[r²SCAN] tetragonal GaAlV6 [P-4m2], -1% biaxial strain in the (001) plane: magnetic moment = 0.38 μB/atom
[HSE03] monoclinic MnFe2 [C2/m], +1.5% uniaxial strain along [010]: magnetic moment = 0.00 μB/atom
[r²SCAN+D3(BJ)] monoclinic RhSeSO8 [Cm], at 2 GPa: magnetic moment = 0.09 μB/atom
[r²SCAN] hexagonal GaMnZrC [P-6m2], on the lattice of TiMnGaC: magnetic moment = 0.37 μB/atom
[WC] cubic CoMn [Pm-3m]: magnetic moment = 1.99 μB/atom
[rVV10] trigonal Al10WTi [P312], +1% biaxial strain in the (0001) plane (remark: doubtful): magnetic moment = 0.00 μB/atom
[r²SCAN] triclinic CoCdMgAs2O8 [P1]: magnetic moment = 0.23 μB/atom
[AM05] Co3Ni [R-3m], +3% biaxial strain in the (0001) plane, other dimensions held: magnetic moment = 1.40 μB/atom
[r²SCAN] L12 FeNi3 [Pm-3m]: magnetic moment = 1.31 μB/atom; vs expt.: saturation moment per atom = 1.2 μB (Cu3Au type, ordered, approximate)
[OFR2] beta-oxygen: magnetic moment = 1.00 μB/atom
[HSEsol] PuNTe [P4/nmm]: magnetic moment = 1.15 μB/atom
[GGA-PBEsol] CrPd6Zn [P4/mmm], spins 120° spiral: magnetic moment = 0.00 μB/atom
[r²SCAN] Co4V2Si3Ge [Amm2]: magnetic moment = 0.54 μB/atom
[GGA-PBEsol] Fe3Pb [P63/mmc], on the lattice of Fe3Sn: magnetic moment = 1.66 μB/atom
[MS2] rhombohedral MnPbIn2Cl6 [R-3]: magnetic moment = 0.50 μB/atom
[r²SCAN] monoclinic Pb3Cd2ZnV [C2/m] (remark: not the ground state): magnetic moment = 0.41 μB/atom
[GGA-PBEsol] trigonal plutonium(III) oxysulfide (Pu2O2S) [P-3m1], +2.4% uniaxial strain along [0001]: magnetic moment = 2.00 μB/atom
[r²SCAN] Sr3CdV4O12 [P4/mmm]: magnetic moment = 0.00 μB/atom
[r²SCAN+SOC] tetragonal MnGdSi [P4/nmm]: magnetic moment = 3.21 μB/atom; vs expt.: saturation moment per atom = 1.667 μB (magnetisation)
[GGA-PBEsol] hexagonal CuCo3 [P-6m2], +0.8% biaxial strain in the (0001) plane: magnetic moment = 1.16 μB/atom
[GGA-PBEsol] UCo6Ge6 [P6/mmm], +2.4% uniaxial strain along [11-20], other dimensions held (remark: doubtful): magnetic moment = 0.18 μB/atom
[HSE] orthorhombic Ga3Al3Mn2 [C222], -1.2% biaxial strain in the (001) plane: magnetic moment = 0.89 μB/atom
[r²SCAN] trigonal Pu2O2Te [P-3m1]: magnetic moment = 2.00 μB/atom
[r²SCAN] cubic CoFe2Ge [F-43m], +2% uniaxial strain along [001], other dimensions held: magnetic moment = 1.49 μB/atom; vs expt.: unstrained CoFe2Ge (F-43m): saturation moment per atom = 1.35 μB (polycrystal, 5 K, SQUID magnetometry at 5 T)